Simulation summary

According to PET-MAD-S 1.6 (machine-learned potential), BaPdZn2Sn (space group Imm2) (P = 2 GPa) has a volume of 22.6 Å^3/atom. According to PET-OMAD-S (machine-learned potential), Ti2PdAgAl2 (space group P-6m2) has a frequency of the lowest Γ-point optical mode (negative values denote imaginary frequencies) of 65.54 cm⁻¹. According to DFT (r2SCAN), ZrVN2 (space group Pmma) has an electronic density of states near the Fermi level (within about 0.2 eV) of 0.350 states/eV per atom, a spin polarization ratio near the Fermi energy of 12.35 % and a maximum local spin moment of 1.095 μB. At the vdW-DF3-opt2 level, beta-Sn (space group I41/amd) shows a volume of 27.8 Å^3/atom. When it is measured, the volume is 27.06 Å³/atom (298 K, diffraction). At the LDA (VWN) level, lanthanum mononitride (space group P63/mmc) (at the lattice parameters of YN) shows an electronic density of states near the Fermi level (within about 0.2 eV) of 0.274 states/eV per atom and a mean Fermi speed of 3.751 10⁵ m/s. According to PET-MAD-S 1.6+D3(BJ) (machine-learned potential), RbMg4Sb3 (space group P4/mmm) has a Voigt–Reuss–Hill shear modulus of 16.51 GPa, a polycrystalline Young's modulus (Hill) of 40.85 GPa, a single-crystal elastic constant C11 of 66.13 GPa, a single-crystal elastic constant C12 of 9.79 GPa, a single-crystal elastic constant C13 of 11.61 GPa and a single-crystal elastic constant C33 of 40.22 GPa. According to DFT-PBEsol, In3AlGa2Sb6 (space group P31m) has a volume of 31.6 Å^3/atom. According to DFT-PBEsol, NbPt2Cu (space group P4/mmm) has an enthalpy of formation of -0.30 eV atom⁻¹. According to DFT (r2SCAN), In2Al2NAs3 (space group P3m1) (remark: without LO-TO splitting) has a highest optical phonon frequency at Γ of 514 cm⁻¹. According to rVV10, LiS8 (space group C2/m) has a volume of 21.4 Å^3/atom. At the hybrid DFT (HSE06) level, MgCd5S3Se3 (space group P3m1) shows a volume of 26.7 Å^3/atom. At the hybrid DFT (HSE06) level, Mg2GeSiAs4 (space group I-42m) shows a volume of 24.0 Å^3/atom. At the DFT-PBEsol level, SrGa3Si (space group I4mm) (remark: doubtful: two programs disagree under PBEsol) shows a volume of 20.3 Å^3/atom. At the DFT-PBEsol level, BaGaN (space group P4/nmm) shows a ρ_calc of 5.830 g/cm3, an average nearest-neighbour interatomic distance of 2.166 angstrom, a unit-cell edge length a of 3.944 angstrom, a c-axis lattice parameter of 8.096 angstrom and an average distance from the Ba site to its 5 nearest neighbors of 2.822 angstrom. At the DFT (LDA) level, LiZrRhSi (space group F-43m) shows a bulk modulus of 165 GPa. At the hybrid DFT (HSE06) level, cubic potassium metatantalate (Pm-3m starting model) shows a calculated band-gap energy of 3.09 eV. When KTaO3 (Pm-3m) is measured, the band gap is 3.4 eV. At the r2SCAN+rVV10 level, delta-tungsten mononitride (shear strain of +5.4% between the [1-100] and [11-20] directions) shows an electronic density of states near the Fermi level (within about 0.2 eV) of 0.509 states/eV per atom, a mean Fermi speed of 7.130 10⁵ m/s, an energy difference ΔE with respect to the unstrained lattice of 23.31 meV/atom and a σ_shear of 13.05 GPa. At the hybrid DFT (HSE06) level, titanium trialuminide (space group Pmmm) (at the lattice parameters of NiAl3) shows a calculated band-gap energy of 0.00 eV. Experiment gives unstrained TiAl3 (phase not stated) a band gap of 0 eV (metallic, no gap). According to hybrid DFT (HSE06), InGa3P4 (space group Pm) (P = 6 GPa) has a calculated band-gap energy of 2.00 eV. According to DFT-PBEsol, BeZnTe2 (space group R3m) (under biaxial strain of -1.2% in the (0001) plane) has an energy difference ΔE with respect to the unstrained lattice of 3.068 meV/atom and a mean in-plane normal stress in the tension-positive convention of -1.461 GPa. According to hybrid DFT (HSE06), KNaCa2F2Br4 (space group Amm2) has a calculated band-gap energy of 5.76 eV. At the DFT (r2SCAN) level, K2Sr2AsP (space group P-4m2) shows an electron effective mass m* of 0.25 m₀. According to DFT-PBEsol, Zn2STe (space group R3m) (remark: without LO-TO splitting) has a highest optical phonon frequency at Γ of 323 cm⁻¹. At the MS2 level, CaZn2Ag2 (space group I4/mmm) shows an electronic density of states near the Fermi level (within about 0.2 eV) of 0.425 states/eV per atom.